Computed values

Task: estimate the DFT (LDA) result for K3As (tripotassium arsenide) (Fm-3m).
Answer: atomic volume 30.0 A^3/atom
Measurements on K3As (P63/mmc) find a volume of 36.99 Å³/atom (diffraction).

Q: What does DFT (PBEsol) give for ordered Nb0.5Ta0.5Mo (Fm-3m) (-3% equibiaxial strain in (001))?
A: The atomic volume is 15.7 A^3/atom.

Task: estimate the DFT (PBE) result for Ti2ZrSr3O9 (P4/mmm) (+3% equibiaxial strain in (001)).
Answer: atomic volume 13.7 A^3/atom

Q: What does MACE-MPA-0 (machine-learned potential) give for PbSi3C4 (P3m1) (uniaxial strain ∥ [11-20]: +1.5%)?
A: The atomic volume is 12.5 A^3/atom.

Q: What does GFN1-xTB (tight binding) give for B4NP2As (Amm2) (pressure: 8 GPa)?
A: The atomic volume is 10.4 A^3/atom.

Q: What does EAM (force field) give for TiNi2Al (Fm-3m)?
A: The atomic volume is 13.9 A^3/atom.

Q: What does EAM (force field) give for W2CoTa (F-43m) (remark: not the ground state)?
A: The atomic volume is 15.5 A^3/atom.

Task: estimate the DFT (PBE) result for hafnon (hafnium(IV) silicate).
Answer: atomic volume 11.1 A^3/atom
In experiments on it, the volume is 10.73 Å³/atom (diffraction).

Task: estimate the PET-OMAD-S (machine-learned potential) result for SnGe4SeTe4 (Cm) (-1% equibiaxial strain in (010)).
Answer: atomic volume 25.9 A^3/atom

Task: estimate the GFN1-xTB (tight binding) result for WSeS (tungsten sulfide selenide) (P-6m2) (uniaxial strain ∥ [11-20]: -2.25%).
Answer: atomic volume 17.6 A^3/atom

Task: estimate the SevenNet-l3i5 (machine-learned potential) result for MgCdTe2 (P-4m2) (+2.4% uniaxial strain along [001]).
Answer: atomic volume 35.6 A^3/atom

Task: estimate the DFT (PBEsol) result for Hg6S2SeTe3 (Cm).
Answer: atomic volume 30.6 A^3/atom